1. SrYAgSe₃ in Cmcm, #63: PET-OMAD-S (machine-learned potential) volume 25 A^3/atom
2. ordered Sc₀.₇₅Al₀.₂₅N in I4/mmm, #139: PBEsol volume 11 A^3/atom
3. L10 PdCd: CHGNet 0.3.0 (machine-learned potential) (remark: doubtful: it relaxed to a cell whose proportions differ from the given one's by over 8%) volume 18 A^3/atom; vs measured: volume 16.64 Å³/atom (diffraction)
4. PdZn₃N in Pm3̄m, #221: r²SCAN+rVV10 volume 13 A^3/atom
5. CsRbCdZrO₄ in I4̄, #82: MACE-MPA-0 (machine-learned potential) volume 23 A^3/atom
6. LaScNi₂Sn₂ in P3̄m1, #164: LDA volume 20 A^3/atom
7. Ti₄V₂C₃ in P31m, #157: r2SCAN volume 12 A^3/atom
8. RbCrS₂ in R3m, #160, +2% biaxial strain in the (10-10) plane: PBEsol volume 21 A^3/atom
9. SnSi5C6 in P3m1, -0.8% biaxial strain in the (0001) plane: PET-OMat-S+D3(BJ) (machine-learned potential) volume 11 A^3/atom
10. NaCuS in P6₃/mmc, #194: r²SCAN+D3(BJ) volume 17 A^3/atom
11. potassium hexafluoroplatinate(V) (KPtF₆) in R3̄, #148: PBEsol volume 15 A^3/atom
12. NaAsS₂ in R3̄m, #166: PBEsol volume 20 A^3/atom; vs measured: NaAsS2 (P21/c): volume 23.00 Å³/atom (diffraction)
13. Zr₂CrAu in Fm3̄m, #225: HSE06 (remark: doubtful: a missing or small moment may come from starting with too little spin, or none) volume 18 A^3/atom
14. lanthanum orthophosphate (LaPO₄) in I4₁/a, #88: vdW-DF-cx volume 12 A^3/atom; vs measured: LaPO4 (P21/c): volume 12.79 Å³/atom (diffraction)
15. HfTi₄NbN₆ in P4/mmm, #123: PBEsol volume 10 A^3/atom
16. Ti₃Ru in Immm, #71: HSE06 volume 16 A^3/atom
17. lead(IV) sulfide (PbS₂) in I4/mcm, #140, +1.2% uniaxial strain along [100]: r2SCAN volume 24 A^3/atom
18. ordered Mg₀.₅Cd₀.₂₅Zn₀.₂₅O in P4mm, #99: BLYP volume 12 A^3/atom
19. Ba₂VO₄ in I4/mmm, #139: HSE06 volume 15 A^3/atom
20. TaNb₂Au₆Ga₃ in Cmmm, #65: PET-OMAD-S (machine-learned potential) volume 17 A^3/atom
21. TiPtSi in F-43m: LDA volume 16 A^3/atom
22. AgInSe2 in R-3m: PBEsol+D3(BJ) volume 21 A^3/atom; vs measured: AgInSe2 (I-42d): volume 27.00 Å³/atom (diffraction)
23. body-centered cubic barium metal, +1.5% biaxial strain in the (001) plane: HSE06 volume 68 A^3/atom; vs measured: unstrained Ba (Im-3m): volume 63.44 Å³/atom (300 K, diffraction)
24. ordered Mg₀.₅Zn₁.₅Pd in P6/mmm, #191: r²SCAN+SOC volume 16 A^3/atom